Simulation summary

At the PET-OMat-S+D3(BJ) (machine-learned potential) level, Cd4Hg2SeSTe4 [C222] (+1% biaxial strain in the (001) plane) shows a cell volume per atom of 32.3 Å³/atom. At the r²SCAN+D3(BJ) level, C2H8MgN2O4S2 [P21/c, No. 14] shows an effective mass of electrons of 0.84 m₀. At the PBEsol level, FePt3Ni2 [P-1, No. 2] (P-1 configuration) shows a net magnetic moment μ of 0.88 μB/atom. According to vdW-DF-C09, CoAg6 [R-3m, No. 166] has a density of states within about 0.2 eV of the Fermi energy of 0.886 states/eV per atom, a spin polarisation of the electronic states near the Fermi level of -67.04 % and a maximum local spin moment of 1.677 μ_B. According to PBEsol, Pt [Fm-3m] has an elastic stiffness c44 of 74.84 GPa, a ν_VRH of 0.396, a longitudinal wave velocity of the polycrystalline aggregate of 4.172 km s⁻¹, a transverse sound velocity vt of the polycrystalline aggregate of 1.735 km s⁻¹ and a Debye temperature from elastic constants of 236.7 K. In experiments on it, the C44 is 77 GPa (extrapolated to 0 K), the Poisson's ratio is 0.387 (polycrystal, 291 K, pure, cast), the longitudinal speed of sound is 4075 m/s (fcc), the transverse speed of sound is 1730 m/s, or 1.73 km/s (293 K) and the Debye temperature is 225 K (fcc, 298 K). At the HSE06 level, CaBi2TiO6 [R3, No. 146] (external pressure of 4 GPa) shows a computed Eg of 4.11 eV. According to HSE06, monoclinic Cu2SiS3 has a computed Eg of 2.60 eV. Experimentally, Cu2SiS3 (Cc) has a band gap of 2.56 eV (powder). At the LDA level, ScIn2SiS2 [C2/c] (at 2 GPa) shows a density of states within about 0.4 eV of the Fermi energy of 0.273 states/eV per atom. According to TM, MgAu2SiS2TeSe [Cc, No. 9] (remark: doubtful: it includes the strain energy of another functional's geometry) has a formation energy from the elements of -0.21 eV/atom. At the HSE06 level, BeHg3SeTe3 [Amm2, No. 38] (external pressure of 3 GPa) shows a threshold energy for strong absorption (10 per micrometer) of 2.210 eV, a reflectance at 589 nm of 30.96 %, a refractive index at a wavelength of 589 nm of 3.461, a k (589 nm) of 0.391, a refractive index at a wavelength of 193 nm of 1.966 and a k (193 nm) of 1.909. According to M08-SO, TiZr3S4Se4 [P3m1, No. 156] has a computed Eg of 3.15 eV. According to r2SCAN, Mg2Pt4B [Cmmm] (-2% biaxial strain in the (001) plane) has a computed Eg of 0.00 eV. At the rVV10 level, C4Cl3CoO4Ge [R3, No. 146] shows a lowest optical-branch frequency at the BZ center (negative for an imaginary mode) of 56.83 cm-1. According to PBEsol, HgInAsS [R3m, No. 160] has a cell volume per atom of 27.0 Å³/atom. At the r2SCAN level, La2Co2O5 [Pbam, No. 55] shows a density of states within about 0.4 eV of the Fermi energy of 0.418 states/eV per atom, a spin polarisation of the electronic states near the Fermi level of -62.22 % and a maximum local spin moment of 2.192 μ_B. According to MACE-MPA-0 (machine-learned potential), HfZrRuCo [F-43m, No. 216] has a cell volume per atom of 16.7 Å³/atom.